Computed values

cubic CsSnCl3 in Pm-3m by r2SCAN+rVV10 → volume 33.6 Å³ per atom [measured: volume = 33.35 Å³/atom (diffraction)]
Sc4C2PH in Cmcm by DFT (r2SCAN) → volume 13.9 Å³ per atom
RhPdSn2 in Pmc2_1 by DFT (r2SCAN) → volume 19.0 Å³ per atom
Mg3TiO2(BO3)2 in Pmc2_1 by DFT (r2SCAN) → volume 9.6 Å³ per atom
BaNb3O7N in Cm by DFT (r2SCAN) → volume 14.9 Å³ per atom
BaLaF6 in P-1 by DFT (r2SCAN) → volume 15.9 Å³ per atom
YScI6 in C2 by r2SCAN+rVV10 → volume 40.4 Å³ per atom
Hf3Si in I4/mmm by DFT (r2SCAN) → volume 19.6 Å³ per atom
LiCePO in P4/nmm by DFT (r2SCAN) → volume 16.1 Å³ per atom
V4SiC2As in P-6m2 by DFT (r2SCAN) → volume 11.5 Å³ per atom
C16H17ClO4 in P-1 by r2SCAN+rVV10 → volume 9.5 Å³ per atom
Pd2PtSn in F-43m by DFT (r2SCAN) → volume 16.2 Å³ per atom
Ba8Au3Zn in R-3m by r2SCAN+rVV10 → volume 48.3 Å³ per atom
BiCoSe in Pmn2_1 by DFT (r2SCAN) → volume 20.0 Å³ per atom
Sc3Cu4Zn2 in C2/m by DFT (r2SCAN) → volume 16.1 Å³ per atom
AuZnGa in F-43m by DFT (r2SCAN) → volume 18.4 Å³ per atom